Calculated properties

Task: estimate the PET-OMat-S (machine-learned potential) result for Sc2 Se1 Te1 (R3m).
Answer: elastic modulus C44 46.67 GPa, Voigt-Reuss-Hill Poisson ratio ν_VRH 0.270, polycrystalline longitudinal sound velocity 4.717 km s⁻¹, polycrystalline transverse sound velocity 2.648 km s⁻¹ and θ_D^el 306.9 K

Q: What does BEEF-vdW give for Ag1 Al2 Au1 La8 (I4/mmm)?
A: The D(E) averaged from about 0.4 eV below to about 0.4 eV above E_F is 1.224 states/eV per atom.

Task: estimate the N12-SX result for As1 Ba1 F1 Mg1 (P4/nmm).
Answer: computed direct band gap 1.998 eV

Q: What does BEEF-vdW give for Ba4 Ge1 S4 Se4 Si1 (Pm)?
A: The volume per atom is 30.4 Å3/atom.

Task: estimate the r²SCAN result for Al2 C1 O1 (R-3m) (biaxially strained by +2% in the (11-20) plane).
Answer: softest optical mode frequency at q = 0 (negative if unstable) 143.9 cm⁻¹

Task: estimate the N12 result for O6 Pb1 Ti1 Zn2 (R3).
Answer: formation energy from the elements -1.67 eV per atom

Task: estimate the PBEsol result for As2 Bi1 Cs1 Zn4 (P4/mmm) (pressurized to 0.5 GPa) (remark: without LO-TO splitting).
Answer: highest phonon wavenumber at q = 0 (without LO–TO splitting) 210 cm⁻¹

Q: What does rVV10 give for Sn1 Te4 Ti1 (P3m1) (biaxially strained by +0.75% in the (0001) plane)?
A: The volume per atom is 31.3 Å3/atom.

Q: What does r²SCAN give for Cd2 Mg3 S3 Se2 (R3m)?
A: The softest optical mode frequency at q = 0 (negative if unstable) is 27.42 cm⁻¹.

Q: What does AFQMC give for F6 Si1 Sr1 (Fm-3m)?
A: The crystal binding energy relative to isolated atoms is 5.200 eV per atom.

Q: What does HSEsol give for B2 N1 P1 (P-4m2) (biaxially strained by +2.4% in the (110) plane)?
A: The computed direct band gap is 2.055 eV.

Task: estimate the HSE06 result for Al1 Gd1 O3 (R-3c).
Answer: largest single-site spin moment (m_max) 6.873 μB
In the lab, Al1 Gd1 O3 (Pnma) shows an ordered moment of 6.1 μB (for Gd, below 0.83 of the Néel temperature, neutron diffraction).

Q: What does PBEsol give for Ga1 O4 V1 (F-43m) (remark: doubtful)?
A: The hole effective mass m_h* harmonically averaged over directions is 2.926 m_0.

Task: estimate the PBEsol result for Cs3 F5 K1 Rb1 (Cm).
Answer: ω_max(Γ) of the simulation cell 221.4 cm⁻¹ and alloy formation enthalpy from the C2/m parent compounds RbK4F5 and RbCs4F5 9.661 meV/atom

Q: What does HSE06 give for matlockite-type BaFCl (P4/nmm) (+1.2% shear strain between [001] and [110])?
A: The computed VBM–CBM gap is 6.82 eV.

Task: estimate the r²SCAN result for RbKPdBr4 (Pmmm) (at 1.5 GPa).
Answer: softest optical mode frequency at q = 0 (negative if unstable) 63.13 cm⁻¹

Q: What does HSE06 give for Ba1 Cu2 Ga1 (C2/m) (remark: doubtful)?
A: The D(E) averaged from about 0.4 eV below to about 0.4 eV above E_F is 0.494 states/eV per atom.

Task: estimate the HSE06 result for Ag1 Cu1 Ge1 S3 Se1 Sr1 (P1) (pressurized to 4 GPa) (remark: doubtful: this method may have relaxed the cell to another structure than the given one).
Answer: softest optical mode frequency at q = 0 (negative if unstable) 21.29 cm⁻¹

Task: estimate the r2SCAN+rVV10 result for Mo1 S1 Se1 (P21/m) (at the lattice parameters of SnSSe).
Answer: mean NN distance 2.478 Å and mean distance between the molybdenum site and the 6 closest atoms 2.569 Å

Q: What does HISS give for D022 VPd3 (remark: doubtful)?
A: The volume per atom is 15.0 Å3/atom.
In the lab, it shows a volume of 14.34 Å³/atom (diffraction).

Task: estimate the HSE06 result for Heusler FeCo2Ge (Fm-3m) (-0.8% axial strain in the [111] direction).
Answer: computed VBM–CBM gap 0.00 eV

Task: estimate the MACE-MPA-0 (machine-learned potential) result for Cd1 Cu2 Sn1 Te4 (I-42m).
Answer: softest optical mode frequency at q = 0 (negative if unstable) 44.23 cm⁻¹

Q: What does PBEsol give for Hf2 N1 Pd1 (P63/mmc)?
A: The computed VBM–CBM gap is 0.00 eV.

Task: estimate the PBEsol result for Al3 Ru1 (Pm-3n).
Answer: D(E) averaged from about 0.2 eV below to about 0.2 eV above E_F 0.365 states/eV per atom, Hill-averaged shear modulus G_H 90.58 GPa, modulus of elasticity (Hill average) 226.8 GPa, elastic modulus C11 323.8 GPa, elastic modulus C12 66.44 GPa and elastic modulus C44 71.39 GPa

Task: estimate the HISS result for graphite (C) (P63/mmc) (uniaxially strained by +2% along [1-100], zero transverse strain).
Answer: computed VBM–CBM gap 0.00 eV
Experimentally, unstrained C (graphite, P63/mmc) has a band gap of 0.0 eV (0 K).

Q: What does HSE06 give for Pb6 S2 Se3 Te1 (Cm)?
A: The ρ_calc is 7.918 g/cc, the mean NN distance is 3.033 Å, the unit-cell parameter a is 22.63 Å, the b-axis lattice constant is 4.355 Å, the c-axis lattice parameter is 7.543 Å and the β (conventional cell) is 109.4 deg.

Q: What does PBEsol give for La2 O6 Sr1 Zr1 (R3)?
A: The formation energy from the elements is -3.36 eV per atom.

Task: estimate the evGW0@r2SCAN result for Ca2 In2 O5 (I-42m).
Answer: computed VBM–CBM gap 2.85 eV

Q: What does r²SCAN give for Be1 S4 Se1 Zn4 (Imm2)?
A: The hole effective mass m_h* harmonically averaged over directions is 0.442 m_0.

Task: estimate the TASK result for Bi1 Ga3 Te6 (R3m).
Answer: D(E) averaged from about 0.2 eV below to about 0.2 eV above E_F 0.232 states/eV per atom

Task: estimate the HSE06 result for Li1 Se2 Zr1 (P-3m1) (uniaxially strained by +1.5% along [0001], zero transverse strain) (remark: without LO-TO splitting).
Answer: highest phonon wavenumber at q = 0 (without LO–TO splitting) 309 cm⁻¹

Q: What does PET-MAD-S 1.6 (machine-learned potential) give for Ag1 Au1 Hf8 Ir2 (I4/mmm)?
A: The compression modulus is 131 GPa.